Computed values

compound  symmetry  system  method  remark  result  measured
Co4Zn  I4/m, no. 87  at 12 GPa  PBEsol  -  net spin moment 1.1 Bohr magnetons per atom  -
Cs2BiOF5  I4mm, no. 107  with the lattice vectors of Cs2VOF5  HSE06  -  theoretical minimum direct band gap 3.497 eV  -
CsTlY2Se4  P-6m2, no. 187  -  PET-OMAD-S (machine-learned potential)  -  bulk modulus K 40 GPa  -
Pb3SnS3Se  R3m, no. 160  -  HSE06  -  volume per atom 27 Å3/atom  -
TiAuAl  I4mm  -  HSE12s  -  near-Fermi-level density of states (DOS, window half-width ≈ 0.2 eV) 0.424 states/eV per atom; ⟨v_F⟩ 5.493 10⁵ m/s  -
Ru3Ga  Fm-3m, no. 225  -  HSE12s  -  net spin moment 0.8 Bohr magnetons per atom  -
HfAlC2  P4/mmm, no. 123  +1.2% strain applied along the [001] axis  HSE06  without LO-TO splitting  maximum zone-center phonon frequency (no LO-TO splitting) 633 cm-1  -
MAX-phase V2GaC  -  +2.4% strain applied along the [11-20] axis  PBEsol  -  volume per atom 12 Å3/atom  -
In3PSb2  P3m1, no. 156  -  HSE06  -  C33 98.16 GPa; C44 22.94 GPa; Poisson's ratio (Hill) 0.279; hardness (Vickers, empirical estimate) 3.901 GPa; polycrystalline longitudinal elastic wave velocity v_l 3.956 km s⁻¹; transverse acoustic velocity v_T in polycrystalline form 2.191 km s⁻¹  -
YSc2GaN4  Pmm2  -  r²SCAN  -  ΔH_f -1.4 eV per atom  -
InGeS3  P-31m, no. 162  -  BEEF-vdW  -  volume per atom 25 Å3/atom  -
Hg2STe  R3m, no. 160  -  HSE06  -  near-Fermi-level density of states (DOS, window half-width ≈ 0.2 eV) 0.043 states/eV per atom  -
wolframite-type ZnWO4  -  -1.2% strain applied along the [001] axis  r²SCAN  -  cell parameter a 4.694 Å; lattice parameter b 5.752 Å; lattice parameter c 4.854 Å; mass density 7.938 g/cm3; mean nearest-neighbor separation 1.865 Å; minimum first-shell coordination distance d_min of W 1.790 Å  ZnWO4 (P2/c): a = 4.689 Å (single crystal, 293 K, single-crystal X-ray diffraction, on the paper's own axes); unstrained ZnWO4 (sanmartinite (wolframite type), P2/c): density 7.872 g/cm³ (298 K, X-ray density, X-ray diffraction)
AlIn3Sb2Bi2  Fmm2, no. 42  -  PBEsol  -  ΔH_f 0.0 eV per atom  -
MoPtS2Te2  P3m1, no. 156  -  r2SCAN+SOC  -  near-Fermi-level density of states (DOS, window half-width ≈ 0.2 eV) 0.465 states/eV per atom; max. atomic spin moment m_s 2.221 μ_B; maximum absolute local orbital moment 0.066 μ_B  -
BiTaO4  I41/a  -  PBEsol  -  theoretical minimum direct band gap 3.542 eV  BiTaO4 (P-1): band gap 2.77 eV (powder, UV-visible diffuse reflectance)
Cd3Hg2SeTe4  R3m  -1.6% biaxial strain in the (10-10) plane  r²SCAN  -  lowest zone-center optical phonon frequency (negative if imaginary) 15.23 cm-1  -
rock-salt ZnO  -  +0.75% isotropic strain within the (110) plane  TASK  -  theoretical band gap 2.3 eV  unstrained ZnO (wurtzite, P63mc): band gap 3.2 eV
CuAgCdGeTe4  I-4, no. 82  -  PET-OMAD-S (machine-learned potential)  -  volume per atom 30 Å3/atom  -
MgGa2SnAs4  I-42m, no. 121  -  r2SCAN+D3(BJ)  -  orientationally averaged effective hole mass (harmonic average) 0.155 m0  -
WCrN  P4/nmm, no. 129  -  PBEsol  -  ΔH_f -0.3 eV per atom  -
AlO  Imm2, no. 44  -  r²SCAN  -  volume per atom 15 Å3/atom  -
CdF2  Pnma  -  PET-MAD-S 1.6 (machine-learned potential)  -  ΔH_f -2.5 eV per atom  CdF2 (Fm-3m): formation enthalpy -700 kJ/mol (298 K, thermochemical tables)
LaNi2Al3  P6/mmm, no. 191  -  PBEsol  -  near-Fermi-level density of states (DOS, window half-width ≈ 0.2 eV) 0.662 states/eV per atom; Voigt–Reuss–Hill shear modulus 63.25 GPa; Hill-averaged Young's modulus 159.6 GPa; C11 184.4 GPa; C12 62.14 GPa; C13 79.79 GPa  -